ZrPt2S2Te4 (#156), (0001) plane strained biaxially by +2.25%; rVV10; V/N: 25.6 Å^3/atom
ScAlCO (#166); DFT (r2SCAN); V/N: 11.6 Å^3/atom [experiment: volume 11.55 Å³/atom (293 K, diffraction)]
NaPbIrH6 (F-43m); hybrid DFT (HSE06); V/N: 11.4 Å^3/atom
ordered CdGe0.5Si0.5N2 (#82); GAM; V/N: 13.0 Å^3/atom
Cu3Al3Se4S2 (#8); DFT-LDA; V/N: 19.9 Å^3/atom
AgAsCO (#11); rVV10; V/N: 21.3 Å^3/atom
Rb2SeBr4 (I4/mmm), -1% biaxial strain in the (110) plane; DFT (r2SCAN); V/N: 38.0 Å^3/atom
BaMgAg (#129); hybrid DFT (HSE06); V/N: 32.9 Å^3/atom
FrKBr2 (#166); DFT (PBEsol); V/N: 41.8 Å^3/atom
ordered In0.25Al0.5Ga0.25As0.5Sb0.5 (#6); r2SCAN+D3(BJ)+SOC; V/N: 26.9 Å^3/atom
CoPt4 (I4/m); DFT (PBEsol); V/N: 14.3 Å^3/atom
YScAlN3 (P3m1), +2% uniaxial strain along [0001]; LAK; V/N: 11.8 Å^3/atom
ordered Mg0.5Zn0.5O (#141), at p = 5 GPa; PET-OMAD-S (machine-learned potential); V/N: 9.3 Å^3/atom
MgZn3O4 (P-43m), -4.5% uniaxial strain along [001]; MACE-MPA-0 (machine-learned potential); V/N: 12.2 Å^3/atom
FePd2Cu (#123); TM; V/N: 13.2 Å^3/atom
TiTaNi2Al4 (Pmm2), -2% uniaxial strain along [001]; EAM (force field) (remark: doubtful: it relaxed to a cell whose proportions differ from the given one's by over 8%); V/N: 15.4 Å^3/atom
Mg2AsP7 (P1); DFT (r2SCAN); V/N: 20.2 Å^3/atom
Sc2VPO8 (I-4m2); DFT (PBEsol); V/N: 11.1 Å^3/atom
epsilon-Ag3Sn, +0.75% uniaxial strain parallel to [010]; DFT (r2SCAN); V/N: 18.9 Å^3/atom [experiment: unstrained Ag3Sn (Pmmn): volume 18.49 Å³/atom (diffraction)]
zincblende Si0.5Ge0.5, +1% uniaxial strain parallel to [110]; rSCAN; V/N: 21.6 Å^3/atom
MnGa4 (#229), (111) plane strained biaxially by +2%; MACE-MPA-0 (machine-learned potential); V/N: 18.4 Å^3/atom
ordered In0.5Al0.5P (#156), (0001) plane strained biaxially by +1.5%; DFT-LDA; V/N: 22.7 Å^3/atom
EuFCl (#129); DFT (PBEsol); V/N: 18.6 Å^3/atom
PdAg5 (#65), (100) plane strained biaxially by +1.6%; DFT (PBEsol); V/N: 16.4 Å^3/atom